DFT results

Compound; Symmetry; Case; Method; Remark; Result; experimental value
Co2Al3; I4/mmm; -; GGA-PBEsol; -; "D(E) averaged from about 0.2 eV below to about 0.2 eV above EF 0.414 states/eV per atom; spin polarization ratio near the Fermi energy 8.08 %; Voigt–Reuss–Hill shear modulus 87.53 GPa; Young's modulus (Voigt–Reuss–Hill average) 222.2 GPa; elastic constant C11 239.2 GPa; elastic constant C12 134.5 GPa"; -
A15 Ta3Sb; -; -; r²SCAN; without LO-TO splitting; highest phonon wavenumber at q = 0 (without LO–TO splitting) 215 cm-1; -
ScZr3C; Pm-3m; -; DFT-LDA; -; formation energy -0.3 eV per atom; -
zinc cyanamide; R-3m, no. 166; -2.4% isotropic strain within the (11-20) plane; vdW-DF-cx; -; volume per atom 10 Å^3/atom; unstrained ZnCN2 (I-42d): volume = 13.16 Å³/atom (293 K, diffraction)
SrAg5; P6/mmm; +3% biaxial strain in the (11-20) plane; SCAN+rVV10; -; "D(E) averaged from about 0.2 eV below to about 0.2 eV above EF 0.366 states/eV per atom; average in-plane normal stress (+ tensile, − compressive) 3.353 GPa"; -
Mg2ZnCu2O5; Imm2, no. 44; in the Mg2ZnCd2O5 lattice; HSE; doubtful; calculated energy gap 1.9 eV; -
MnHfBr6; R-3, no. 148; -; HISS; doubtful; orientationally averaged effective hole mass (harmonic average) 0.968 m0; -
BaHgSe2; Amm2, no. 38; +2% strain applied along the [100] axis; HSE; -; calculated Eg (direct) 1.957 eV; unstrained BaHgSe2 (Pmc21): band gap = 1.56 eV (optical diffuse reflectance spectroscopy)
B2NP; R3m; +3% biaxial strain in the (10-10) plane; HSE; -; calculated energy gap 0.7 eV; -
TiZnBi; I4/mmm, no. 139; +5.4% shear deformation between [110] and [001]; r²SCAN; -; "mean NN distance 2.828 angstrom; shortest center-to-vertex distance in the Ti coordination polyhedron 2.759 angstrom; longest Ti bond length in the first coordination shell 3.027 angstrom"; -
ZrPdSn; P63mc, no. 186; -; GGA-PBEsol; doubtful; "ab-plane electron-phonon resistivity at room temperature 40.28 μΩ-cm; 300 K lattice-scattering resistivity along c 82.08 μΩ-cm; electron-phonon coupling parameter 0.214; mean free path le of conduction electrons at room temperature 17.35 nm"; -
chalcopyrite copper gallium sulfide; -; -; evGW@r²SCAN; -; calculated Eg (direct) 1.919 eV; band gap = 2.43 eV
TiNb2Mo; Fm-3m, no. 225; -; r²SCAN; -; "D(E) averaged from about 0.2 eV below to about 0.2 eV above EF 1.454 states/eV per atom; mean Fermi speed 4.525 10⁵ m/s; Voigt–Reuss–Hill shear modulus 39.61 GPa; Young's modulus (Voigt–Reuss–Hill average) 110.7 GPa; elastic constant C11 260.2 GPa; elastic constant C12 140.8 GPa"; -
Sc3C2; P-3m1, no. 164; external pressure of 15 GPa; HSE; -; volume per atom 13 Å^3/atom; -
Re3Si; Pm-3n; -; HISS; -; volume per atom 14 Å^3/atom; -
RbAuC2; P4/mmm, no. 123; -3% strain applied along the [001] axis; r²SCAN; -; "lattice parameter along the a axis 4.495 angstrom; c-axis length 5.035 angstrom; volumetric mass density 5.003 g/cm^3; mean NN distance 1.898 angstrom; shortest center-to-vertex distance in the C coordination polyhedron 1.224 angstrom; longest C bond length in the first coordination shell 1.224 angstrom"; -
ordered In0.5Ga0.5O; P3m1, no. 156; -; HSE06+D3(BJ); -; volume per atom 14 Å^3/atom; -
AlGa3P4; P3m1; -; r²SCAN; -; lowest zone-centre optic mode frequency (negative when imaginary) 68.02 cm-1; -
Cu2Ag; Cmcm, no. 63; -; GGA-PBEsol; -; B0 143 GPa; -
Hf3NbC2N2; P-6m2, no. 187; in the Hf3ZrC2N2 lattice; GGA-PBEsol; -; D(E) averaged from about 0.2 eV below to about 0.2 eV above EF 0.246 states/eV per atom; -
HfZr2SnO8; P-42m, no. 111; -; r²SCAN; -; "lowest zone-centre optic mode frequency (negative when imaginary) 113.6 cm-1; one-third of the trace of the high-frequency dielectric tensor 4.909; mean long-wavelength refractive index 2.216; birefringence (ne − no) -0.009"; -
SrCaPt3Zn; R3m, no. 160; external pressure of 15 GPa; r²SCAN; -; volume per atom 17 Å^3/atom; -
Na2ZnHfSeS3; Cm, no. 8; -; r²SCAN; -; "volumetric mass density 3.731 g/cm^3; mean NN distance 2.478 angstrom; lattice parameter along the a axis 7.971 angstrom; unit-cell parameter b 7.883 angstrom; c-axis length 7.623 angstrom; lattice angle β of the conventional cell 120.2 deg"; -
Ag4Al; Immm, no. 71; external pressure of 15 GPa; GGA-PBEsol; -; lowest zone-centre optic mode frequency (negative when imaginary) 78.35 cm-1; -
CuInTe2; I-42d; -; DFT-LDA; -; volume per atom 28 Å^3/atom; volume = 29.33 Å³/atom (diffraction)
NbNi2; Cmcm, no. 63; +1.6% isotropic strain within the (001) plane; r²SCAN; -; "longest Ni bond length in the first coordination shell 2.895 angstrom; ε⊥ (normal to the (001) plane) -1.602 %"; -
Ag4Pt2GaSi; P-6m2; -; HSE; -; calculated energy gap 0.0 eV; -
ordered CuIn0.5Ga0.5S2; I-4, no. 82; +1.5% strain applied along the [110] axis; PET-OMAD-S (machine-learned potential); -; volume per atom 20 Å^3/atom; -
W2SiC; Imm2, no. 44; -; OFR2; -; formation energy 0.2 eV per atom; -
stannite Ag2CoSnS4; -; -; PBEsol+SOC; -; net magnetic moment μ 0.0 μB/atom; -
indium monosulfide; Pnnm, no. 58; +0.5% isotropic strain within the (001) plane; GGA-PBEsol; -; static k value 19; -
MnCo2Sn; Fm-3m; +1.5% biaxial strain in the (001) plane; PET-OMat-S (machine-learned potential); without LO-TO splitting; highest phonon wavenumber at q = 0 (without LO–TO splitting) 235 cm-1; -